[LAK] Cu2In [P-3m1], keeping the AgCu2 lattice: theoretical electronic band gap = 0.00 eV
[PBEsol] GaInN2 [Cm], -1.5% [010] uniaxial strain (remark: doubtful: the gap is so narrow that the bands may be inverted): effective mass of electrons = 0.06 mₑ
[LAK] HfO8Ti2Zr [C2/m], (100)-plane biaxial strain: +1%: directional harmonic mean hole mass ⟨1/m_h*⟩⁻¹ = 1.988 mₑ
[PBE+D3(BJ)] 2H-Se2W, -2.4% [0001] uniaxial strain: volume per atom = 19.5 Å3/atom [measured: unstrained Se2W (P63/mmc): volume 20.26 Å³/atom (diffraction)]
[PBE] AlAs2B [P3m1]: elastic-constant Debye temperature T_D = 462.3 K
[LDA] Co4PtRuSi6 [I-42m]: volume per atom = 12.9 Å3/atom
[PBE+D3(BJ)] H2HfO6Sb2 [P-3m1]: effective mass of electrons = 0.54 mₑ
[HSEsol] HfO4Sn [P2_12_12]: theoretical minimum direct band gap = 4.722 eV
[LDA] B3N4Sb [Pmm2], keeping the AlB3N4 lattice: mean density of states in a window of roughly ±0.2 eV centred on E_F = 0.302 states/eV per atom
[PBE] MnO3Ru [R3c], (0001)-plane biaxial strain: -1%: lattice strain perpendicular to the (0001) planes = 1.223 %
[PBE] AsBCrFe2 [Cmcm]: formation energy per atom = -0.01 eV per atom
[GLLB-SC] trigonal Ge2Sb2Te5, +5.4% shear, axes [11-20] and [0001] (remark: doubtful: the k-points may have missed a band edge, or a crossing of bands): theoretical electronic band gap = 0.48 eV [measured: unstrained Ge2Sb2Te5 (hexagonal, P-3m1): optical gap 0.5 eV]
[MACE-MPA-0 (machine-learned potential)] CrKSe2 [R-3m], (0001)-plane biaxial strain: +1.5%: volume per atom = 24.3 Å3/atom
[rigid-ion Morse (force field)] Mg2O5Zn3 [Imm2], +1% [100] uniaxial strain: volume per atom = 11.9 Å3/atom
[PBEsol] AuCdP3 [C2/m]: shortest bond length from P to its first coordination sphere = 2.203 Å, maximum distance from P to its first-shell neighbors = 2.642 Å
[PBEsol] Nb5MoN6 [P-6m2], -0.8% biaxial strain in the (0001) plane: mean density of states in a window of roughly ±0.4 eV centred on E_F = 0.198 states/eV per atom, strain energy = 3.429 meV/atom, mean in-plane stress σ_∥ (positive = tensile) = -6.111 GPa